{"formula": "LaRh3B2", "sg": "#191", "xc": "linear response in PBEsol", "electron-phonon coupling parameter λel-ph": 0.74, "expt.": "electron–phonon coupling constant 0.43 (hexagonal kagome-layered structure, by McMillan's formula, heat capacity with McMillan formula)"}
{"formula": "La2TeI2", "sg": "#166", "xc": "linear response in PBEsol", "electron-phonon coupling parameter λel-ph": 0.40}